First-principles data

| formula | symmetry | system | theory | remark | top zone-centre optical mode [1/cm] | experiment |
|---|---|---|---|---|---|---|
| Co3Pt2Cu3Al8 | Pmm2 | - | SevenNet-0 (machine-learned potential) | without LO-TO splitting | 356 | - |
| In2AlAs2Sb | P3m1 | at 6 GPa | PBE | without LO-TO splitting | 364 | - |
| AlZrCN | P4/mmm | -0.75% biaxial strain in the (001) plane | PET-OMAD-S (machine-learned potential) | without LO-TO splitting | 584 | - |
| galena (PbS) | Fm-3m, no. 225 | - | PBEsol | without LO-TO splitting | 68 | highest zone-centre phonon 65.04 cm⁻¹ (300 K, zone-centre TO phonon) |
| rhombohedral Sb2 Se2 Te1 | R3m, no. 160 | +2% (0001) biaxial strain | PBE+D3(BJ) | without LO-TO splitting | 183 | - |
| tetragonal intermetallic RhPd | P4/mmm, no. 123 | under uniaxial strain of -3.6% in the [110] direction | PBEsol | without LO-TO splitting | 234 | - |
| cubic intermetallic RuFe | Pm-3m, no. 221 | - | PET-OMat-S (machine-learned potential) | without LO-TO splitting | 202 | - |
| orthorhombic intermetallic AuAg2In3 | Amm2, no. 38 | - | SevenNet-0 (machine-learned potential) | without LO-TO splitting | 148 | - |
| CdBeSSe | P3m1 | - | RPBE | doubtful; without LO-TO splitting | 669 | - |
| LiCuAl2 | Fm-3m | - | PET-OMAD-S (machine-learned potential) | without LO-TO splitting | 418 | - |
| fluorite-type CuAl2 | - | - | PBEsol | without LO-TO splitting | 287 | - |
| rhombohedral Hf1 N8 Si5 | R-3m, no. 166 | - | GFN1-xTB (tight binding) | without LO-TO splitting | 759 | - |
| SnPb2Si3Ge6 | P31m | -2.4% biaxial strain in the (0001) plane | PET-OMat-S (machine-learned potential) | without LO-TO splitting | 352 | - |
| hexagonal intermetallic Au2In | P63/mmc, no. 194 | - | revPBE | without LO-TO splitting | 142 | - |
| Sn3TiS4Se4 | P3m1 | - | PBE+D3(BJ) | doubtful: differences from other cells or methods may come from unequal k-meshes, smearings or other settings; without LO-TO splitting | 332 | - |
| monoclinic Ge1 N4 Si1 Sn1 | Pm, no. 6 | - | PET-OMat-S (machine-learned potential) | without LO-TO splitting | 970 | - |
| tetragonal S1 Se1 Zn2 | P-4m2, no. 115 | +1% (001) biaxial strain | PBE | without LO-TO splitting | 266 | - |
| trigonal As6 Ga5 Sb1 | P31m, no. 157 | - | PET-MAD-S 1.6 (machine-learned potential) | without LO-TO splitting | 253 | - |
| monoclinic calcium zinc oxide CaZnO2 | C2/m, no. 12 | - | PBEsol | without LO-TO splitting | 512 | - |
| 1T-SnSe2 | P-3m1, no. 164 | +2% (0001) biaxial strain | LDA | without LO-TO splitting | 233 | - |
| rhombohedral tantalum niobium carbide Ta3NbC4 | R-3m, no. 166 | - | PET-MAD-S 1.6 (machine-learned potential) | without LO-TO splitting | 622 | - |
| CsCl-type AlPd | - | - | PBEsol | without LO-TO splitting | 239 | - |
| orthorhombic tridymite (SiO2) | C2221 | - | r2SCAN+D3(BJ) | without LO-TO splitting | 1263 | SiO2 (rutile (stishovite), P42/mnm): highest zone-centre phonon 967 cm⁻¹ (Raman scattering) |
| orthorhombic SiSe2 | Ibam, no. 72 | -0.75% (001) biaxial strain | CHGNet 0.3.0+D3(BJ) (machine-learned potential) | without LO-TO splitting | 433 | unstrained SiSe2 (bulk chain structure of edge-sharing tetrahedra, Ibam): highest zone-centre phonon 515 cm⁻¹ (Raman) |